Simulation summary

We ran HSE06 hybrid DFT on a Br-on-Se substitution (next to 2 Cd and 2 Zn) in CdZn3Se4 (Amm2, No. 38) (1 in every 16 substituted) and found that its computed largest spacing between adjacent energy levels near the Fermi level is 1.916 eV and its computed E_LUMO − E_HOMO is 0.000 eV. When CdZn3Se4 (alloy, F-43m) is measured, the band gap is 2.46 eV (film, 15 K, photoluminescence).

We ran GGA-PBEsol on a (110)-oriented surface of Hf2VZn (P4/mmm, No. 123) (6.9 Å thick film) (remark: doubtful) and found that its E_vac − EF is 4.35 eV.